DFT results

PBEsol predicts that Ta2WNbMo2C3N3 (Cm) has an average volume per atom of 10 A^3/atom.
MACE-MPA-0 (machine-learned potential) gives Ti2GeNiSi2 (C2) an average volume per atom of 14 A^3/atom.
PBEsol predicts that V<sub>6</sub>FeNi (Pm-3, no. 200) has an average volume per atom of 12 A^3/atom.
When Na2O (Fm-3m) is measured, the volume is 14.25 Å³/atom (diffraction). PBEsol gives Na<sub>2</sub>O (Fm-3m, no. 225) an average volume per atom of 14 A^3/atom.
MACE-MPA-0 (machine-learned potential) predicts that TiWSi4 (F222) has an average volume per atom of 14 A^3/atom.
PBEsol gives ordered In<sub>0.5</sub>Ga<sub>0.5</sub>N (P3m1, no. 156) an average volume per atom of 13 A^3/atom.
PET-MAD-S 1.6 (machine-learned potential) predicts that WMoSi4 (Cmmm) has an average volume per atom of 13 A^3/atom.
MEAM (force field) predicts that FeCo<sub>7</sub> (P-6m2, no. 187) has an average volume per atom of 11 A^3/atom.
AM05 gives FeTeS (Pmn2<sub>1</sub>, no. 31) an average volume per atom of 17 A^3/atom.
Experiment gives Fe (Im-3m) a volume of 11.78 Å³/atom (diffraction). SevenNet-l3i5 (machine-learned potential) predicts that hcp Fe (P63/mmc) has an average volume per atom of 10 A^3/atom.
PBE+D3(BJ) predicts that TiSn<sub>2</sub>SSe<sub>5</sub> (Cm, no. 8) has an average volume per atom of 24 A^3/atom.
r2SCAN predicts that Ta<sub>2</sub>W<sub>2</sub>Mo (Cm, no. 8) has an average volume per atom of 17 A^3/atom.
PBEsol gives AlGa2F9 (P-3m1) an average volume per atom of 13 A^3/atom.
MACE-MPA-0 (machine-learned potential) predicts that Na<sub>2</sub>BiSbSe<sub>4</sub> (Imma, no. 74) has an average volume per atom of 27 A^3/atom.
GFN1-xTB (tight binding) predicts that ordered GaAs<sub>0.25</sub>P<sub>0.75</sub> (P-43m, no. 215) has an average volume per atom of 23 A^3/atom.
PET-MAD-S 1.6 (machine-learned potential) gives ordered Ta<sub>0.5</sub>Nb<sub>0.5</sub>N (Imm2, no. 44) an average volume per atom of 11 A^3/atom.
PBE gives Ga<sub>2</sub>AlP<sub>2</sub>As (P3m1, no. 156) an average volume per atom of 22 A^3/atom.
LDA gives 2H-NbS<sub>2</sub> (P6<sub>3</sub>/mmc, no. 194) an average volume per atom of 18 A^3/atom.
PBE predicts that ZrTiN (Cmmm, no. 65) has an average volume per atom of 14 A^3/atom.
MACE-MPA-0 (machine-learned potential) gives LaLuCO (R3m, no. 160) an average volume per atom of 16 A^3/atom.
PBEsol gives VW<sub>2</sub> (Fmmm, no. 69) an average volume per atom of 15 A^3/atom.
PBE gives KAgIn2Se4 (I-4) an average volume per atom of 32 A^3/atom.
In experiments on Ti2O3 (R-3c), the volume is 10.44 Å³/atom (diffraction). SevenNet-l3i5 (machine-learned potential) predicts that corundum-type Ti<sub>2</sub>O<sub>3</sub> has an average volume per atom of 11 A^3/atom.
Measurements on SiO2 (C2221) find a volume of 15.08 Å³/atom (diffraction). PET-OMat-S (machine-learned potential) gives orthorhombic tridymite (SiO<sub>2</sub>) (C222<sub>1</sub>, no. 20) an average volume per atom of 16 A^3/atom.